Computed values

NiHfS2Br2 in #166 by HSE06+D3 -> formation energy -1.35 eV/atom
Hg3Se2Cl2 in #199 by r²SCAN+rVV10 -> density-of-states mass of the electrons 0.31 mₑ, electron mass in the lightest direction 0.32 mₑ, electron mass in the heaviest direction 0.32 mₑ, electrons' distance to the next band at their edge 0.70 eV, density-of-states mass of the holes 8.47 mₑ, hole mass in the lightest direction 2.02 mₑ
BaCeO3 in #74 by DFT (r2SCAN) -> volume 17.2 Å³/atom; vs measured: BaCeO3 (Pnma): volume = 17.11 Å³/atom (diffraction)
α-MoO3 by r²SCAN+rVV10 -> formation energy -2.07 eV/atom; vs measured: formation enthalpy = -180.3 kcal/mol (orthorhombic MoO3 type, 298 K)
Cu5Zn4Ga in P4/nmm by DFT (r2SCAN) -> net magnetic moment 0.00 μB/atom
La2Ni2I in #187 by r²SCAN+rVV10, from the Fermi surface -> mean plasma frequency 2.43 eV
SrCaHg4 in #191 by DFT (r2SCAN) -> volume 27.0 Å³/atom
MgInCl3 in #62, gap: G0W0, wavelength: 230, thickness: 500 by G₀W₀@r²SCAN -> computed band gap by G0W0 to which the spectrum is moved 3.86 eV, computed band gap by G0W0 3.86 eV
LiSi2As3 in #9 by r²SCAN+D4, averaged at 300 K -> mean hole mass 0.40 mₑ
Rb2SiF6 in #225 by r²SCAN+rVV10 -> net magnetic moment 0.00 μB/atom
Rb2Li2ZrTe4 in C2/m by DFT (r2SCAN) -> volume 31.9 Å³/atom
Zr3NiO in #63 by PBEsol, quasi-harmonic to first order -> mean linear thermal expansion from 300 to 1000 K by PBEsol 8.9 10⁻⁶/K, mean linear thermal expansion at 300 K by PBEsol 8.1 10⁻⁶/K, mean Grüneisen parameter at 300 K by PBEsol 1.62
Li2UMo2O10 in #2 by DFT (r2SCAN) -> net magnetic moment 0.00 μB/atom
CaSnN2 in #166 by hybrid DFT (HSE06) -> computed band gap 2.88 eV; vs measured: band gap = 2.3 eV (UV-vis diffuse reflectance)
NaAlB2O5 in #1 by hybrid DFT (HSE06) -> computed least direct gap 6.73 eV
GeAs2Te4 in #166 by r²SCAN+rVV10 -> density 6.32 g/cm³, energy above competing phases 22 meV/atom, cohesive energy 2.89 eV/atom; vs measured: density = 6.26 g/cm³ (trigonal, X-ray density)
SrPdH2 in #127 by DFT (r2SCAN) -> energy above competing phases 26 meV/atom, states at Fermi level 0.10 per eV per atom
ThPo2 in #62 by DFT (r2SCAN) -> volume 34.8 Å³/atom
ScSiH in #63 by r²SCAN+rVV10 -> formation energy -0.67 eV/atom
Zr3Tc2Ge3 in #63 by DFT (r2SCAN) -> formation energy -0.64 eV/atom
Cs2PdAs2 in #63 by r²SCAN+rVV10 -> density 5.23 g/cm³, cohesive energy 3.08 eV/atom
TlBiSb in #187 by DFT (r2SCAN) -> density 9.69 g/cm³, energy above competing phases 89 meV/atom, cohesive energy 2.24 eV/atom, states at Fermi level 0.46 per eV per atom
alpha-CuAlCl4 by hybrid DFT (HSE06) -> computed least direct gap 4.61 eV; vs measured: optical gap = 4.39 eV (powder, diffuse reflectance)
Ag2BaGeSe4 in #23 by DFT (r2SCAN) -> net magnetic moment 0.00 μB/atom